{"compound": "GaPOS3", "space_group": "P1", "method": "MACE-MPA-0 (machine-learned potential)", "atomic volume [A^3/atom]": 21.9}
{"compound": "SrGeTe₂", "space_group": "R3̄m", "system": "on the lattice of CaGeTe2", "method": "r²SCAN", "⟨d_NN⟩ [Å]": 3.051, "average distance from the Sr site to its 6 nearest neighbors [Å]": 3.232}
{"compound": "Pb₂GeSeTe₂", "space_group": "Imm2", "system": "on the lattice of Pb2SnSeTe2", "method": "HSE", "calculated minimum direct energy gap [eV]": 1.088}
{"compound": "chalcopyrite AgGaS2", "space_group": "I-42d", "system": "-3% biaxial strain in the (001) plane", "method": "r²SCAN", "remark": "without LO-TO splitting", "top zone-centre optical mode [1/cm]": 366, "measured": "unstrained AgGaS2 (I-42d): highest zone-centre phonon 368 cm⁻¹ (a transverse E mode)"}
{"compound": "Co₃Ge", "space_group": "Pm3̄m", "method": "mBEEF", "calculated E_gap [eV]": 0.00}
{"compound": "lead metavanadate (PbV₂O₆)", "space_group": "C2/m", "method": "r²SCAN", "formation energy from the elements [eV per atom]": -2.29, "measured": "PbV2O6 (Pnma): formation enthalpy -1842 kJ/mol (room-temperature solution calorimetry)"}
{"compound": "In2GaAlP3Sb", "space_group": "Cm", "system": "+2% biaxial strain in the (001) plane", "method": "LC-ωPBE", "wavenumber of the lowest-lying optical phonon at the Brillouin zone centre (negative if imaginary) [1/cm]": 73.38}
{"compound": "LaPdGe2Si", "space_group": "I4mm", "system": "+1% biaxial strain in the (100) plane", "method": "OFR2", "remark": "doubtful", "strain energy [meV per atom]": 1.697}
{"compound": "Ag₄Sn₂S₂Te₃Se", "space_group": "P1", "method": "PET-OMat-S (machine-learned potential)", "atomic volume [A^3/atom]": 30.0}
{"compound": "CsCl-type MgTl", "method": "GGA-PBEsol", "atomic volume [A^3/atom]": 23.7, "measured": "volume 23.88 Å³/atom (diffraction)"}
{"compound": "TiRuNiAl", "space_group": "F4̄3m", "method": "LDA", "atomic volume [A^3/atom]": 12.8}
{"compound": "zinc-blende ZnSe", "space_group": "F-43m", "method": "PET-OMAD-S+D3(BJ) (machine-learned potential)", "mean κ_lat (T = 300 K) [W m-1 K-1]": 21.70, "orientation-averaged phonon thermal conductivity at room temperature for isotopically pure material [W m-1 K-1]": 22.97, "measured": "thermal conductivity 18 W/(m K) (300 K, CVD material)"}
{"compound": "La₄Mg₃Ga", "space_group": "R3̄m", "system": "at 3 GPa", "method": "LDA", "average DOS within approximately ±0.2 eV of the Fermi level [states/eV per atom]": 0.875}
{"compound": "downeyite (selenium dioxide)", "system": "-3% biaxial strain in the (001) plane", "method": "MACE-MPA-0+D3(BJ) (machine-learned potential)", "remark": "without LO-TO splitting", "top zone-centre optical mode [1/cm]": 860}
{"compound": "calcium fluoride (CaF₂)", "space_group": "Fm3̄m", "method": "AFQMC", "atomic volume [A^3/atom]": 13.5, "measured": "volume 13.59 Å³/atom (diffraction)"}
{"compound": "NiTi", "space_group": "P2₁/m", "system": "+1% uniaxial strain along [100]", "method": "LDA", "average DOS within approximately ±0.2 eV of the Fermi level [states/eV per atom]": 0.772, "mean Fermi speed [10⁵ m/s]": 1.977, "strain energy [meV per atom]": 0.405, "uniaxial stress (+ tensile, − compressive) [GPa]": 0.983}